DFT results

compound  symmetry  case  functional  remark  result  observed
PrGaSe2  Pm  -  PBEsol+SOC  -  largest spin moment on one atom 1.889 μB; largest orbital moment on one atom, in size 1.677 μB  -
In2BNP2  Cm  -  PET-MAD-S 1.6 (machine-learned potential)  without LO-TO splitting  highest zone-center phonon frequency 907 cm-1  -
YNi3Cu2  P6/mmm, hexagonal  under biaxial strain of +1.5% in the (0001) plane  GGA-PBEsol  -  volume 13.7 Å³/atom  -
Sr2Sb2O2S3  C2/m  +1.2% biaxial strain in the (001) plane  GGA-PBEsol  -  calculated band gap 0.94 eV  unstrained Sr2Sb2O2S3 (P21/c): band gap 2.44 eV (powder, diffuse reflectance)
MgZn4Se2Te3  R3m, rhombohedral  -  r²SCAN+SOC  -  mean electron effective mass 0.16 m_e  -
Na3SeF  Pm-3m, cubic  -  GGA-PBEsol  -  lowest optical phonon at the zone centre (negative if imaginary) 99.74 cm⁻¹  -
MgSrF2  R-3m, rhombohedral  -  r2SCAN meta-GGA  -  volume 19.0 Å³/atom  -
Ti6CuTe2  P-62m, hexagonal  -  GGA-PBEsol  -  bulk modulus 129 GPa  -